At the LDA level, wurtzite Al₀.₆₇Sc₀.₃₃N doped with 16.7% Y on the cation sites ((0001) film at -3% biaxial strain, one quasi-random Al24Sc16Y8N48 cell) (remark: not checked against measurements) shows a cell length a of 3.290 Å and a c of 5.131 Å. At the r2SCAN level, polar orthorhombic (Pca21) Hf₀.₅Zr₀.₅O₂ with Ca on 3.12% of the cation sites and compensating vacancies on 1.56% of the O sites ((111) film at 0% biaxial strain, one quasi-random Zr16Hf15CaO63 cell) (remark: not checked against measurements) shows a cell length a of 5.267 Å, a unit-cell dimension along the b axis of 5.060 Å and a c of 5.098 Å. According to HSE06, polar orthorhombic (Pca21) ZrO₂ with Sr on 6.25% of the cation sites and compensating vacancies on 3.12% of the O sites (stress-free, one quasi-random Zr30Sr2O62 cell) (remark: not checked against measurements) has a cell length a of 5.292 Å, a unit-cell dimension along the b axis of 5.066 Å and a c of 5.134 Å. According to r2SCAN+rVV10, In-doped layered hexagonal Al₀.₇₅Sc₀.₂₅N (12.5% of cation sites, layers held flat) (stress-free, one quasi-random Al30Sc12In6N48 cell) (remark: not checked against measurements) has a cell length a of 3.448 Å and a c of 4.355 Å. According to LDA, Sr-site-substituted SrZrO₃ in the perovskite structure (2 Ba per 8 f.u.) (one quasi-random cell, stress-free, space group P21/m, pseudocubic axes a ≤ b ≤ c) (remark: not checked against measurements) has an a-axis length of 4.070 Å, a length of lattice vector b of 4.077 Å, a lattice constant c of 4.092 Å, a volume per formula unit of 67.91 Å^3, a mean metal–anion–metal bridging angle between octahedra of 157.5 ° and a max. cell-angle deviation from 90° of 0.2 °. At the r2SCAN level, wz-GaN with Si and compensating vacancies on 6.25% and 2.08% of the cation lattice sites, respectively (stress-free, one quasi-random Ga44Si3N48 cell) (remark: not checked against measurements) shows a cell length a of 3.168 Å and a c of 5.164 Å. According to LDA, rs-GaN with 8.33 cation% Mg and 8.33 cation% Si (stress-free, one quasi-random Ga40Mg4Si4N48 cell) (remark: not checked against measurements) has a cell length a of 4.167 Å. According to r2SCAN+rVV10, zb-GaN:Li,Nb with Li on 8.33% and Nb on 8.33% of cation sites (stress-free, one quasi-random Ga40Li4Nb4N48 cell) (remark: not checked against measurements) has a cell length a of 4.522 Å. According to LDA, Sr-site-substituted SrZrO₃ in the perovskite structure (4 Ca per 8 f.u.) (one quasi-random cell, stress-free, space group Pm, pseudocubic axes a ≤ b ≤ c) (remark: not checked against measurements) has an a-axis length of 3.999 Å, a length of lattice vector b of 4.006 Å, a lattice constant c of 4.017 Å and a volume per formula unit of 64.35 Å^3. According to LDA, rutile TiO₂ codoped with 1 Sc_Ti and 1 Sb_Ti per 8 f.u. (lowest arrangement found, stress-free, space group C2/m, the ideal rutile cell's axes a ≤ b) (remark: not checked against measurements) has an a-axis length of 4.590 Å, a length of lattice vector b of 4.590 Å, a lattice constant c of 2.984 Å and a volume per formula unit of 31.43 Å^3. At the PBEsol level, Al-doped rutile TiO₂ with 2 Al replacing Ti and 1 O vacancy per 16 formula units (lowest arrangement found, (101) film clamped to the lattice of SnO2, space group P1, the ideal rutile cell's axes) (remark: not checked against measurements; the rutile cell can't hold a distortion that may lower it; for one orientation of the dopants) shows an a-axis length of 4.757 Å, a length of lattice vector b of 4.769 Å, a lattice constant c of 2.909 Å, a volume per formula unit of 32.91 Å^3 and a max. cell-angle deviation from 90° of 4.1 °. At the r2SCAN level, wurtzite GaN with Li on 8.33% of the cation sites and Ta on 8.33% of the cation sites (stress-free, one quasi-random Ga40Li4Ta4N48 cell) (remark: not checked against measurements) shows a cell length a of 3.225 Å and a c of 5.182 Å. At the r2SCAN+rVV10 level, polar orthorhombic (Pca21) Hf₀.₅Zr₀.₅O₂ with Yb on 12.5% of the cation sites and compensating vacancies on 3.12% of the O sites (stress-free, one quasi-random Hf14Zr14Yb4O62 cell) (remark: not checked against measurements) shows a cell length a of 5.246 Å, a unit-cell dimension along the b axis of 5.070 Å and a c of 5.116 Å. At the LDA level, wurtzite GaN doped with 16.7% Gd on the cation sites ((0001) film at -2% biaxial strain, one quasi-random Ga40Gd8N48 cell) (remark: not checked against measurements) shows a cell length a of 3.197 Å and a c of 5.307 Å. At the PBEsol level, rock salt GaN with Mg on 8.33% of the cation sites and Ti on 8.33% of the cation sites (stress-free, one quasi-random Ga40Mg4Ti4N48 cell) (remark: not checked against measurements) shows a cell length a of 4.233 Å. According to PBEsol, rhodium metal (Rh) in Fm3̄m (under a constant hydrostatic tension of 2 GPa) has a cell length a of 3.789 Å. In the lab, Rh (fcc, Fm-3m) at ambient pressure shows a = 3.803 Å. According to r2SCAN, wurtzite AlN doped with 16.7% Sc on the cation sites ((0001) film at 0% biaxial strain, one quasi-random Al40Sc8N48 cell) (remark: not checked against measurements) has a cell length a of 3.184 Å and a c of 5.007 Å. At the r2SCAN level, wurtzite AlN doped with 25% La on the cation sites (stress-free, one quasi-random Al36La12N48 cell) (remark: not checked against measurements) shows a cell length a of 3.318 Å and a c of 5.291 Å. At the r2SCAN+rVV10 level, zb-GaN:Mg,Hf with Mg on 25% and Hf on 25% of cation sites (stress-free, one quasi-random Ga24Mg12Hf12N48 cell) (remark: not checked against measurements) shows a cell length a of 4.652 Å. At the r2SCAN+rVV10 level, layered hexagonal (held flat) Al0.75Sc0.25N with Zn on 2.08% of the cation sites and Si on 2.08% of the cation sites (stress-free, one quasi-random Al34Sc12SiZnN48 cell) (remark: not checked against measurements) shows a cell length a of 3.393 Å and a c of 4.251 Å. At the PBEsol level, Al-doped rutile TiO₂ with 2 Al replacing Ti and 1 O vacancy per 8 formula units (lowest arrangement found, (110) film at 0% biaxial strain, space group Cm, the ideal rutile cell's axes a ≤ b) (remark: not checked against measurements) shows an a-axis length of 4.549 Å, a length of lattice vector b of 4.549 Å, a lattice constant c of 2.948 Å, a volume per formula unit of 30.48 Å^3 and a max. cell-angle deviation from 90° of 1.9 °. At the LDA level, zinc blende GaN with Ca on 4.17% of the cation sites and Nb on 2.08% of the cation sites (stress-free, one quasi-random Ga45Ca2NbN48 cell) (remark: not checked against measurements) shows a cell length a of 4.493 Å. At the r2SCAN level, YPdSn in Pnma (axes b < a < c) shows a cell length a of 7.231 Å, a length of lattice vector b of 4.614 Å and a lattice constant c of 7.936 Å. According to r2SCAN+rVV10, polar orthorhombic Hf₀.₅Zr₀.₅O₂ (space group Pca2₁) ((101) film at -3% biaxial strain, one quasi-random Hf16Zr16O64 cell) (remark: not checked against measurements) has a cell length a of 5.251 Å, a unit-cell dimension along the b axis of 4.889 Å and a c of 5.054 Å. At the r2SCAN+rVV10 level, the (101̄0) 180° domain wall in wurtzite Al₀.₆₃₀Sc₀.₃₇₀N (the zigzag inversion boundary IDB*, one random arrangement of 216 sites) shows an a-axis lattice parameter (single domain) of 3.285 Å and a single-domain lattice constant c of 4.975 Å. At the r2SCAN level, Zr3Ga5 in Cmcm (axes b < a < c) shows a cell length a of 8.866 Å, a length of lattice vector b of 7.102 Å and a lattice constant c of 9.016 Å. According to HSE06, wurtzite AlN with Zn on 12.5% of the cation sites and Ge on 12.5% of the cation sites (stress-free, one quasi-random Al36Zn6Ge6N48 cell) (remark: not checked against measurements) has a cell length a of 3.127 Å and a c of 5.034 Å. At the LDA level, polar orthorhombic (Pca21) HfO2 with Gd on 6.25% of the cation sites and compensating vacancies on 1.56% of the O sites ((111) film at +2% biaxial strain, one quasi-random Hf30Gd2O63 cell) (remark: not checked against measurements) shows a cell length a of 5.237 Å, a unit-cell dimension along the b axis of 5.039 Å and a c of 5.063 Å. According to PBEsol, BaZrO₃ crystallized in a perovskite lattice (stress-free, space group I4/mcm, pseudocubic axes a ≤ b ≤ c) (remark: its symmetry isn't settled) has an a-axis length of 4.171 Å, a length of lattice vector b of 4.172 Å, a lattice constant c of 4.191 Å and a volume per formula unit of 72.93 Å^3. According to HSE06 (as a correction to r2SCAN forces), indium gallium zinc oxide (ZnInGaO₄) in R3m (ordered model) has a cell length a of 3.313 Å and a lattice constant c of 25.837 Å. According to PBEsol, polar orthorhombic (Pca21) ZrO₂ with Ba on 6.25% of the cation sites and compensating vacancies on 3.12% of the O sites ((001) film at +2% biaxial strain, one quasi-random Zr30Ba2O62 cell) (remark: not checked against measurements) has a cell length a of 5.405 Å, a unit-cell dimension along the b axis of 5.150 Å and a c of 5.074 Å. At the PBEsol level, wurtzite ZnO with Mg on 25% of the cation sites, with the dopants filling whole columns along c (stress-free, Zn36Mg12O48 cell) (remark: not checked against measurements) shows a cell length a of 3.241 Å and a c of 5.189 Å.